Calculated properties

| formula | space group | case | functional | result | measured |
|---|---|---|---|---|---|
| BeHg2Te3 | P1 | Cd replacing Hg (site 2 of 4), 1 in 8 | HSE | calculated largest spacing between adjacent energy levels near the Fermi level 0.925 eV; calculated energy gap between occupied and unoccupied states 0.925 eV | - |
| Pb2HgSnSe4 | P2/m | - | r²SCAN | density of states within about 0.4 eV of the Fermi energy 0.171 states/eV per atom | - |
| alpha-PbO2-type SnO2 | Pbcn | - | r2SCAN0 | calculated E_g 4.4 eV | SnO2 (Pbcn): band gap = 3.74 eV (film, optical transmission) |
| scandium orthotantalate | Pmn2_1 | (010) surface plane, 12.6 Å film | SevenNet-0+D3(BJ) (machine-learned potential) | surface energy γ 1.0 J m⁻² | - |
| trirutile magnesium ditantalate | - | Ge replacing Ta, 1 in 8 | r2SCAN+rVV10 | ΔE_sub 7.0 eV | - |
| Nb2MnPd | P4/mmm | (110) surface plane, 8.1 Å film | r²SCAN | density of states within about 0.2 eV of the Fermi energy 0.729 states/eV per atom | - |
| MgNb2Ir3 | P4/mmm | - | GGA-PBEsol | density of states within about 0.2 eV of the Fermi energy 0.786 states/eV per atom | - |
| Mg11ScB4N12 | Cm | close pair | r²SCAN | d_min(Sc–Sc) 3.057 Å | - |